Simulation summary

| Compound | Symmetry | Case | observed | Method | Remark | Computed band gap [eV] |
|---|---|---|---|---|---|---|
| MnIr3Pd | Imm2 | - | - | r²SCAN | not the ground state | 0.00 |
| SrPt2Zn3 | P6/mmm | - | - | GGA-PBEsol | - | 0.00 |
| ordered Cd0.5Zn0.5Se0.5Te0.5 | P4/nmm | - | - | HSE | - | 0.00 |
| Ba2IrO4 | I4/mmm | +2% biaxial strain in the (001) plane, other dimensions held | Ba2IrO4 (I4/mmm): band gap = 0.11 eV (film, 295 K, optical absorption edge) | rev-vdW-DF2 | - | 0.00 |
| V4RhPt | F-43m | - | - | SCAN | - | 0.00 |
| Ag12In3Sn | Im-3m | - | - | r²SCAN | - | 0.00 |
| CoAg8 | I4/mmm | - | - | r²SCAN | - | 0.00 |
| Ga3TiSn2N2 | P3m1 | using the Sc3TiSn2N2 cell parameters | - | HSE | - | 0.00 |
| CaSO | Imm2 | - | - | HSE | - | 2.69 |
| Hg2SiTe4 | P1 | - | - | M06-SX | - | 1.22 |
| chalcopyrite silver thiogallate | - | (100) plane strained biaxially by +0.8% | unstrained AgGaS2 (chalcopyrite, I-42d): band gap = 2.55 eV | evGW0@r2SCAN | - | 2.39 |
| wurtzite indium(III) antimonide | - | -2.4% [0001] uniaxial strain | unstrained InSb (sphalerite, F-43m): band gap = 0.17 eV (300 K, direct) | HSE | - | 0.43 |
| Ti2Nb2IrCu | P4/mmm | using the Zr2Ti2IrCu cell parameters | - | HSE | - | 0.00 |
| C6H5IN2 | P-1 | - | - | HSE06+D3(BJ) | - | 2.20 |
| ordered Cd2Ge0.5Si0.5O4 | P2/m | +2.4% biaxial strain in (010), no Poisson relaxation | - | MGGAC | - | 1.35 |
| Rb2SnSeTe | P21/m | - | - | r²SCAN | - | 1.06 |
| famatinite (Cu3SbS4) | - | - | band gap = 0.74 eV (famatinite, 298 K) | HSE | doubtful | 0.47 |
| NbRh2 | P63/mmc | - | - | r²SCAN | - | 0.00 |
| ordered Cd0.75Hg0.25Se | Pm | (100) plane strained biaxially by -1.2% | - | PBE0 | - | 1.75 |
| FeB (iron monoboride) | I41/amd | 10 GPa | FeB (Pnma) at ambient pressure: band gap = 0 eV (a metal, no gap) | PBEsol+SOC | - | 0.00 |
| Co5In2Ni | R3m | (10-10) plane strained biaxially by -2% | - | HSE | - | 0.00 |
| V2MoO6 | P-31m | using the Nb2MoO6 cell parameters | - | GGA-PBEsol | - | 0.00 |
| ScGa3C3 | P63/mmc | - | - | evGW0@r2SCAN | - | 1.16 |
| Fe2Pd7 | P-31m | on the lattice of Fe2Ni7 | - | PBEsol+DMFT | - | 0.00 |
| C5H5BrClN | Pca21 | at 0.5 GPa | - | HSE06+D3(BJ) | - | 4.05 |
| Ag8Sn | I4/mmm | - | - | r²SCAN | - | 0.00 |
| Mo10B4AsP | I422 | - | - | LDA | - | 0.00 |
| WMo2SiN2 | P4mm | - | - | HSE | - | 0.00 |
| VAu4 | C2/m | +3.6% shear deformation between [010] and [100] | - | HSE | - | 0.00 |
| LaCdGeI | R-3m | on the lattice of LaZnGeI | - | HSE06+D3(BJ) | - | 0.82 |
| Mn4WIn3 | P4/mmm | - | - | r²SCAN | - | 0.00 |
| CuGaTeS | Cc | +2% biaxial strain in (001), no Poisson relaxation | - | r²SCAN | - | 0.73 |